| Crystal | Symmetry | Case | Theory | Remark | Result | experimental value |
|---|---|---|---|---|---|---|
| K1 P3 Sn3 | Pnma | - | HSE06@PBE | - | computed Eg^dir 1.632 eV | - |
| Ag1 Lu2 Tl1 | Fm3̄m | at 4.5 GPa | optB88-vdW | - | mean atomic volume 22.7 A^3/atom | - |
| zircon-type ScPO4 | I41/amd | -1.5% uniaxial strain along [110] | GGA-PBE | - | orientationally averaged effective hole mass (harmonic average) 2.436 mₑ | - |
| gamma-MoC | - | +0.75% shear strain between [1-100] and [11-20] | GGA-PBE | - | average nearest-neighbor distance ⟨dNN⟩ 2.197 Å; d_min(Mo–first shell) 2.197 Å; first-shell Mo bond distance (max.) 2.201 Å | - |
| Ga7AlN8 | P3m1 | -1% biaxial strain in the (0001) plane | HSE06@PBE | - | computed band-gap energy 3.44 eV | - |
| vacancy-ordered double perovskite Cs2SnCl6 | Fm-3m | -3% biaxial strain in the (001) plane | GW (G₀W₀@PBE) | - | computed band-gap energy 4.89 eV | unstrained Cs2SnCl6 (Fm-3m): optical gap = 4.66 eV (diffuse reflectance) |
| La3 O12 Sc4 Y1 | Im3̄m | - | SCAN | doubtful: it includes the strain energy of another functional's geometry | enthalpy of formation -3.66 eV/atom | - |
| Mo1 S2 Se2 W1 | P3m1 | - | PBE+D3(BJ) | - | mean atomic volume 18.5 A^3/atom | - |
| Ti2InN | P63/mmc | -1.5% uniaxial strain along [11-20] | r²SCAN | - | D(E) averaged from about 0.2 eV below to about 0.2 eV above EF 0.499 states/eV per atom; strain-induced change in total energy 2.406 meV/atom; applied uniaxial stress (σ > 0 for tension) -3.711 GPa | - |
| SnGeN2 | Ima2 | - | SevenNet-l3i5 (machine-learned potential) | - | mean atomic volume 14.6 A^3/atom | - |
| Mn1 O4 Se1 | Pnma | - | PBE+U | - | highest spin moment of any atom 4.630 Bohr magnetons | ordered moment = 5 μB (CuSO4 type, for Mn, neutron diffraction) |
| Al2 Cu1 Pt1 | Cm | - | SevenNet-0 (machine-learned potential) | without LO-TO splitting | ω_max(Γ) 351 1/cm | - |
| Hf1 N3 Zr2 | Cmcm | -1% biaxial strain in the (001) plane | GGA-PBEsol | - | first-shell N bond distance (max.) 2.277 Å; out-of-plane strain normal to (001) 0.414 % | - |
| matlockite-type SrFBr | P4/nmm | -2% uniaxial strain along [110] | GGA-PBEsol | - | CBM effective mass 0.33 mₑ | - |
| Al1 Ga1 In2 O6 | P6̄m2 | -2% biaxial strain in the (11-20) plane | rSCAN | doubtful | orientationally averaged effective hole mass (harmonic average) 1.819 mₑ | - |
| goethite (HFeO₂) | Pnma | +1.5% biaxial strain in the (001) plane, other dimensions held | CHGNet 0.3.0 (machine-learned potential) | not the ground state | strain-induced change in total energy 2.762 meV/atom; ⟨σ∥⟩ (tension positive) 3.111 GPa | - |
| In2PAs | P-4m2 | - | PET-MAD-S 1.6 (machine-learned potential) | - | bulk modulus B0 60 GPa | - |
| Mo4 S1 Se4 Te3 | P3m1 | +1% biaxial strain in the (0001) plane | r2SCAN+rVV10 | - | mean atomic volume 22.4 A^3/atom | - |
| As1 Br1 Na4 | I4/mmm | -2% biaxial strain in the (001) plane | vdW-DF-C09 | - | computed band-gap energy 0.00 eV | - |
| Co3 Fe1 | Pm3̄m | - | GGA-PBE | - | mean atomic volume 11.1 A^3/atom | - |
| Al1 Ga2 In3 P6 | Cm | +2% uniaxial strain along [100] | r²SCAN | - | first-shell Ga bond distance (max.) 2.438 Å; ⟨ε⊥⟩ -0.431 % | - |
| C4 Li3 Ni1 | Immm | - | PET-OMat-S (machine-learned potential) | - | enthalpy of formation 0.13 eV/atom | - |
| bcc Ni | - | at 4.5 GPa | GGA-PBEsol | - | density 9.519 g cm⁻³; average nearest-neighbor distance ⟨dNN⟩ 2.369 Å; minimum distance from Ni to any other atom 2.369 Å | Ni (fcc, Fm-3m) at ambient pressure: density = 8.9 g/cm³ (298 K) |
| N1 W1 | P6₃/mmc | - | GGA-PBEsol | - | mean atomic volume 10.0 A^3/atom | N1 W1 (P-6m2): volume = 10.23 Å³/atom (diffraction) |
| YAl3O6 | R3 | +1.6% uniaxial strain along [0001] | r²SCAN | - | strain-induced change in total energy 2.111 meV/atom; applied uniaxial stress (σ > 0 for tension) 4.750 GPa | - |
| Al4 Co1 Ni3 | P4/mmm | - | DFT-LDA | - | computed band-gap energy 0.00 eV | - |
| Cl1 Cu1 Mg1 P1 | Pmm2 | +1.5% uniaxial strain along [100] | LAK | - | D(E) averaged from about 0.2 eV below to about 0.2 eV above EF 0.233 states/eV per atom; ⟨vF⟩ 4.821 10⁵ m/s | - |
| Li2 Mg1 | Fd3̄m | -1% biaxial strain in the (001) plane | GGA-PBE | - | computed band-gap energy 0.00 eV | - |
| Li7 O6 Ta1 | R3 | +1.5% uniaxial strain along [1-100] | PET-OMat-S (machine-learned potential) | - | strain-induced change in total energy 0.808 meV/atom; applied uniaxial stress (σ > 0 for tension) 1.795 GPa | - |
| Mo2 S1 Se7 W2 | P3m1 | - | GFN1-xTB (tight binding) | - | orientationally averaged effective hole mass (harmonic average) 1.161 mₑ | - |
| ordered CdS₀.₂Se₀.₈ | R3m | - | GGA-PBE | - | orientationally averaged effective hole mass (harmonic average) 0.183 mₑ | - |
| In2 Lu1 O6 Y1 | P3m1 | at 9 GPa | r²SCAN | - | CBM effective mass 0.33 mₑ | - |